perovskite europium titanate [#221] / optB88-vdW / single-crystal elastic constant C33: 346 GPa / single-crystal elastic constant C44: 96.1 GPa / single-crystal elastic constant C66: 96.1 GPa; vs experimental value: C44 116.3 GPa (cubic perovskite, single crystal, 288 K, resonant ultrasound spectroscopy)
rock salt sodium bromide [#225] / r2SCAN+rVV10 / single-crystal elastic constant C33: 53.6 GPa / single-crystal elastic constant C44: 11.0 GPa / single-crystal elastic constant C66: 11.0 GPa; vs experimental value: C44 9.9 GPa (295 K)
indium arsenide / AM05 / single-crystal elastic constant C33: 77.3 GPa / single-crystal elastic constant C44: 36.2 GPa / single-crystal elastic constant C66: 36.2 GPa; vs experimental value: C44 39.59 GPa (zincblende, 298 K, n-type, ultrasound)
mercury telluride [#216] / r2SCAN+D4 / single-crystal elastic constant C33: 51.9 GPa / single-crystal elastic constant C44: 20.4 GPa / single-crystal elastic constant C66: 20.4 GPa; vs experimental value: C44 20.4 GPa (single crystal, 290 K)
Ce1 Sn3 [#221] / RPBE / single-crystal elastic constant C33: 80.3 GPa / single-crystal elastic constant C44: 38.3 GPa / single-crystal elastic constant C66: 38.3 GPa
tetragonal rutile tin dioxide / r2SCANh / single-crystal elastic constant C33: 460 GPa / single-crystal elastic constant C44: 104 GPa / single-crystal elastic constant C66: 212 GPa; vs experimental value: C33 449.6 GPa (single crystal), C44 103.1 GPa (single crystal, 300 K), C66 207.4 GPa (single crystal)
half-Heusler ZrNiSn [F-43m] / revPBE / single-crystal elastic constant C33: 222 GPa / single-crystal elastic constant C44: 65.1 GPa / single-crystal elastic constant C66: 65.1 GPa
AlB2-type HfB2 [P6/mmm] / optB86b-vdW / single-crystal elastic constant C33: 455 GPa / single-crystal elastic constant C44: 264 GPa / single-crystal elastic constant C66: 265 GPa